DFT results

With r2SCAN, we obtain for Na2KPS4 in I-42m, #121 (same cell size and shape as Na2TlPS4) (remark: without LO-TO splitting) a maximum zone-center phonon frequency (no LO-TO splitting) of 535 cm⁻¹.

Calculations on MgHgSn2P4 in I-4 (-0.8% uniaxial strain along [001]) with r2SCAN (remark: without LO-TO splitting) yield a maximum zone-center phonon frequency (no LO-TO splitting) of 366 cm⁻¹.

With MACE-MPA-0 (machine-learned potential), we obtain for Ba4O3 in P-43m, #215 (+3.6% equibiaxial strain in (111)) (remark: without LO-TO splitting) a maximum zone-center phonon frequency (no LO-TO splitting) of 287 cm⁻¹.

Calculations on KSrHgSb in F-43m, #216 with r2SCAN (remark: without LO-TO splitting) yield a maximum zone-center phonon frequency (no LO-TO splitting) of 137 cm⁻¹.

Calculations on ZrRhAl2 in P4/mmm, #123 with PBEsol (remark: without LO-TO splitting) yield a maximum zone-center phonon frequency (no LO-TO splitting) of 349 cm⁻¹.

With PET-OMAD-S (machine-learned potential), we obtain for ordered CdS0.2Se0.2Te0.6 in R3m, #160 (-0.8% [0001] uniaxial strain) (remark: without LO-TO splitting) a maximum zone-center phonon frequency (no LO-TO splitting) of 269 cm⁻¹.

Calculations on RbCoSe2 in I-4m2, #119 with r2SCAN (remark: without LO-TO splitting) yield a maximum zone-center phonon frequency (no LO-TO splitting) of 301 cm⁻¹.

With rVV10, we obtain for Ga2Te5 in Cmc21 (remark: without LO-TO splitting) a maximum zone-center phonon frequency (no LO-TO splitting) of 226 cm⁻¹.

Calculations on AgZnVO4 in I-4 (-0.8% biaxial strain in the (100) plane) with SevenNet-0 (machine-learned potential) (remark: without LO-TO splitting) yield a maximum zone-center phonon frequency (no LO-TO splitting) of 801 cm⁻¹.

With HSE06, we obtain for Mn2B in I4/mcm, #140 (remark: without LO-TO splitting) a maximum zone-center phonon frequency (no LO-TO splitting) of 634 cm⁻¹.

Calculations on In2B5N6P in R3m (on the lattice of Ga2B5N6P) with r2SCAN (remark: without LO-TO splitting) yield a maximum zone-center phonon frequency (no LO-TO splitting) of 1424 cm⁻¹.

Calculations on Ba6Se3TeS2 in C2/m, #12 (-1% equibiaxial strain in (001)) with PBEsol (remark: without LO-TO splitting) yield a maximum zone-center phonon frequency (no LO-TO splitting) of 184 cm⁻¹.

With PBEsol, we obtain for Mn5Pb in Cmmm, #65 (remark: without LO-TO splitting) a maximum zone-center phonon frequency (no LO-TO splitting) of 296 cm⁻¹.

Calculations on ordered Sr0.25Ca0.75S in P4/mmm, #123 (+1.5% [110] uniaxial strain) with r2SCAN (remark: without LO-TO splitting) yield a maximum zone-center phonon frequency (no LO-TO splitting) of 294 cm⁻¹.

Calculations on Ag2HgGeS4 in I-42m, #121 with LDA (remark: without LO-TO splitting) yield a maximum zone-center phonon frequency (no LO-TO splitting) of 368 cm⁻¹.

Calculations on α-SrSiO3 in C2/c, #15 (-1.6% equibiaxial strain in (100)) with HSE06 (remark: without LO-TO splitting) yield a maximum zone-center phonon frequency (no LO-TO splitting) of 1170 cm⁻¹.

Calculations on ordered Mg0.25Hg0.25Zn0.5S in R3m, #160 with PBEsol (remark: without LO-TO splitting) yield a maximum zone-center phonon frequency (no LO-TO splitting) of 376 cm⁻¹.

With MACE-MPA-0 (machine-learned potential), we obtain for Al3BNP3 in Cm, #8 (remark: without LO-TO splitting) a maximum zone-center phonon frequency (no LO-TO splitting) of 637 cm⁻¹.

Calculations on NaYRuH6 in F-43m, #216 with r2SCAN (remark: without LO-TO splitting) yield a maximum zone-center phonon frequency (no LO-TO splitting) of 1893 cm⁻¹.

Calculations on CrCuTe4 in P2/m, #10 (+1.5% equibiaxial strain in (100)) with PBEsol (remark: without LO-TO splitting) yield a maximum zone-center phonon frequency (no LO-TO splitting) of 244 cm⁻¹.

With r2SCAN, we obtain for Y2Co2CSi2 in C2/m, #12 (pressure: 1.5 GPa) (remark: without LO-TO splitting) a maximum zone-center phonon frequency (no LO-TO splitting) of 879 cm⁻¹.

Calculations on rock-salt BaO with r2SCAN (remark: without LO-TO splitting) yield a maximum zone-center phonon frequency (no LO-TO splitting) of 104 cm⁻¹. Experimentally, it has a highest zone-centre phonon of 146 cm⁻¹ (infrared TO mode).

Calculations on ScAuAg2 in I4/mmm, #139 with PET-OMat-S (machine-learned potential) (remark: without LO-TO splitting) yield a maximum zone-center phonon frequency (no LO-TO splitting) of 200 cm⁻¹.

With r²SCAN+D4, we obtain for SrMg2TeO6 in R-3, #148 (pressure: 7.5 GPa) (remark: without LO-TO splitting) a maximum zone-center phonon frequency (no LO-TO splitting) of 801 cm⁻¹.